Calculated properties

r²SCAN run on monoclinic KGd(CO3)2 (space group #15) (remark: the magnetic order is undecided) finished: maximum local moment m_max = 6.87 Bohr magnetons, μ_0M_s = 0.00 T, energy by which FM order is favored over the best competing order = 0.0 meV per magnetic atom
HSE06 with spin-orbit coupling where it matters, averaged at 300 K, over all directions run on Cu2BeGeS4 (space group I-4) finished: average hole effective mass (HSE06) = 0.79 m0
r²SCAN run on tetragonal ThRu2Si2 (space group #139), (105) surface finished: workfunction = 3.6 eV
r2SCAN+rVV10 run on rhombohedral PbSn2Te4 (space group #160) finished: crystal density = 6.93 g cm⁻³, cohesive energy E_c = 3.13 eV/atom, DOS at E_F = 0.575 per eV per atom
r2SCAN+rVV10 run on hexagonal CuHgZn14 (space group #187) finished: V/N = 14 Å^3/atom
HSE run on orthorhombic zinc tantalate finished: V/N = 11 Å^3/atom; vs experimental value: volume 11.32 Å³/atom (diffraction)
HSE run on orthorhombic In4Se5 (space group #63) finished: calculated direct band gap = 1.86 eV
r2SCAN+U run on orthorhombic FeVSi2O6 (space group #61) finished: shear modulus G = 61 GPa, Young's modulus = 152 GPa
HSE run on rhombohedral InGaO3 (space group #148) finished: ΔE_f = -1.7 eV/atom
r2SCAN+rVV10 run on Gd3IrTe2 (space group I4/mmm) finished: V/N = 28 Å^3/atom
r²SCAN run on tetragonal Ti4Al3Si (space group #123) finished: V/N = 16 Å^3/atom
r²SCAN run on monoclinic La6Ce3N10 (space group #12) finished: V/N = 19 Å^3/atom